orthorhombic In2AlP3 [Imm2] by DFT-r2SCAN => unit cell dimension a 4.065 angstrom, b-axis length 12.20 angstrom, cell length c 5.756 angstrom, crystal density 4.067 g/cm3, mean distance to the closest neighbouring atom 2.428 angstrom
germanium by LAK => V/N 24 Å³ per atom [lab value: volume = 22.63 Å³/atom (298 K, diffraction)]
TiWC2 [R-3m] by vdW-DF-C09 => density of states within about 0.2 eV of the Fermi energy 0.310 states/eV per atom, Fermi-surface average of vF 6.019 10⁵ m/s
tetragonal LiBr2F [P4/mmm] by DFT-PBEsol => V/N 22 Å³ per atom
trigonal lanthanum yttrium oxide [P3m1] by PW91+U => electron effective mass m* 1.04 mₑ
Cr2Te3 [R-3] by WC => magnetization M 0.0 μ_B/atom [lab value: CrTe1.5 (alloy, P-31c): saturation moment per atom = 0.72 μB (5 K, magnetisation isotherm)]
monoclinic AgIn [C2/m], (001) plane strained biaxially by -1.2% by DFT-PBEsol => V/N 20 Å³ per atom
molybdenum diselenide, two-dimensional (2D) nanosheet by LAK => IP 5.6 eV
monoclinic InB5N6 [Cm] by DFT-PBEsol => V/N 8 Å³ per atom
Pb3GeSe4 [Pm-3m], on the lattice of Ba3GeSe4 by DFT-PBEsol => bulk modulus 21 GPa
hexagonal CaMgCuS3 [P-62m] by PET-MAD-S 1.6 (machine-learned potential) => V/N 21 Å³ per atom
tetragonal V3Nb2C5 [I4/mmm] by DFT-PBE => crystal density 6.599 g/cm3, mean distance to the closest neighbouring atom 2.104 angstrom, unit cell dimension a 3.057 angstrom, cell length c 21.47 angstrom, mean distance between the vanadium site and the 6 closest atoms 2.149 angstrom
orthorhombic distrontium cuprate [Immm] by DFT-PBE => density of states within about 0.2 eV of the Fermi energy 0.122 states/eV per atom
TiBiFe2O6 [R3] by DFT-HSE06 => largest local spin magnetic moment μ_spin 4.113 Bohr magnetons
MgSO4 [Cmcm], -1% biaxial strain in the (001) plane by DFT-r2SCAN => maximum first-shell bond length around magnesium 2.125 angstrom, out-of-plane strain ε⊥ for the (001) orientation 0.766 %
bcc gold by PET-OMAD-S (machine-learned potential) => V/N 17 Å³ per atom [lab value: Au (Fm-3m): volume = 16.88 Å³/atom (293 K, diffraction)]
orthorhombic germanium difluoride [P2_12_12_1] by HSE06@PBE => calculated direct band gap 5.496 eV
tetragonal GaSr2VO6 [P4/mmm], at the lattice parameters of ScSr2VO6 by TPSS => density of states within about 0.2 eV of the Fermi energy 0.092 states/eV per atom
T-lanthanum cuprate [I4/mmm], under uniaxial strain of +2% in the [001] direction by DFT (LDA) => density of states within about 0.2 eV of the Fermi energy 0.150 states/eV per atom
trigonal ordered Mg0.5Zn0.5O [P3m1], (0001) plane strained biaxially by +1.5% by rigid-ion Morse (force field) => lowest optical-branch frequency at the BZ center (negative for an imaginary mode) 149.6 cm-1
GaTe, sheet, +1% biaxial strain in its plane by HSE06@PBE => calculated VBM–CBM gap 2.0 eV
6R-tantalum disulfide, initial structure: R3m, variant 2 by r2SCAN+rVV10 (remark: doubtful: it includes the strain energy of another functional's geometry) => relative energy vs. the 2H polytype 0.98 meV atom⁻¹
monoclinic Mg2CdIn2SiO8 [Cm], (001) plane strained biaxially by -1.6% by DFT-r2SCAN (remark: doubtful) => hole eff. mass (directional harmonic avg.) 2.311 mₑ
tetragonal Zr2NSe [P4/mmm], at the lattice parameters of Zr2NS by DFT-PBE => calculated VBM–CBM gap 0.0 eV
Ge3Si [R3m] by DFT-PBE => lowest optical-branch frequency at the BZ center (negative for an imaginary mode) 69.04 cm-1
monoclinic ordered Sn0.5Ge0.5Se0.25S0.25Te0.5 [Pm], (001) plane strained biaxially by +1.5% by HSEsol (remark: doubtful: the step to a band edge, which was taken from another method's bands, may not hold here) => calculated direct band gap 0.634 eV
rhombohedral TiWCP [R3m], (10-10) plane strained biaxially by +1.2% by DFT-PBEsol => out-of-plane strain ε⊥ for the (10-10) orientation -0.828 %
beta-gallium selenide, under an applied pressure of 1 GPa by DFT (LDA) => lowest optical-branch frequency at the BZ center (negative for an imaginary mode) 23.51 cm-1
AlWN2 [P-3m1] by PET-OMat-S (machine-learned potential) => lowest optical-branch frequency at the BZ center (negative for an imaginary mode) 205.2 cm-1
monoclinic ordered Sn0.25Ge0.5Si0.25O2 [C2/m], (001) plane strained biaxially by +0.5% by MS2 => electron effective mass m* 0.25 mₑ
Ag [Fm-3m], +2.4% uniaxial strain along [110] by PET-OMAD-S (machine-learned potential) => V/N 17 Å³ per atom [lab value: unstrained Ag (Fm-3m): volume = 17.06 Å³/atom (diffraction)]
cubic ordered Ba0.5Sr0.5HfO3 [Fm-3m] by rSCAN => formation energy -3.7 eV atom⁻¹